Simulation summary

Q: What does PBEsol give for orthorhombic intermetallic Ag2Zn5Al in Pbam, orthorhombic (+1% biaxial strain in the (010) plane)?
A: The volume is 15 A^3/atom.

Q: What does LAK give for rhombohedral sodium lithium gold carbide (Na2LiAu3C6) in R32, rhombohedral?
A: The volume is 19 A^3/atom.

Task: estimate the r²SCAN result for monoclinic scandium indium oxide (ScInO3) in P2/m, monoclinic.
Answer: volume 20 A^3/atom

Q: What does LDA give for monoclinic benzene (C6H6) in P2_1/c, monoclinic (at 4 GPa)?
A: The volume is 7 A^3/atom.
As measured, C6H6 (P21/c) at ambient pressure has a volume of 9.30 Å³/atom (298 K, diffraction).

Task: estimate the r²SCAN result for Co6Nb7 mu phase (at 12 GPa).
Answer: volume 13 A^3/atom

Task: estimate the PBEsol result for tetragonal intermetallic Y2MnZn4Ga3 in P-4m2, tetragonal.
Answer: volume 17 A^3/atom

Task: estimate the SevenNet-l3i5 (machine-learned potential) result for tetragonal barium magnesium oxide (BaMgO2) in P4/nmm, tetragonal.
Answer: volume 16 A^3/atom

Q: What does r²SCAN+rVV10 give for orthorhombic intermetallic HfPd5 in Cmmm, orthorhombic?
A: The volume is 15 A^3/atom.

Task: estimate the CHGNet 0.3.0 (machine-learned potential) result for hexagonal intermetallic Co3Ni in P6_3/mmc, hexagonal (at 8 GPa).
Answer: volume 10 A^3/atom

Task: estimate the r²SCAN result for rhombohedral SbInF6 in R-3, rhombohedral (-2.25% biaxial strain in the (0001) plane).
Answer: volume 16 A^3/atom

Q: What does r²SCAN give for tetragonal silver uranium oxide (Ag2UO4) in I4/mmm, tetragonal?
A: The volume is 15 A^3/atom.

Task: estimate the PET-MAD-S 1.6+D3(BJ) (machine-learned potential) result for orthorhombic C3H5I5NNb in Pna2_1, orthorhombic.
Answer: volume 23 A^3/atom

Q: What does HSE06 give for MgGeAs2 in I-42d?
A: The volume is 25 A^3/atom.

Q: What does PBEsol give for rutile PbO2?
A: The volume is 14 A^3/atom.
Experimentally, it has a volume of 13.88 Å³/atom (diffraction).

Q: What does LDA give for monoclinic aluminum sulfide (Al3S4) in C2/m, monoclinic?
A: The volume is 17 A^3/atom.

Q: What does vdW-DF-cx give for hexagonal magnesium copper antimonide (MgCuSb) in P6_3/mmc, hexagonal?
A: The volume is 20 A^3/atom.
Experimentally, MgCuSb (F-43m) has a volume of 19.55 Å³/atom (diffraction).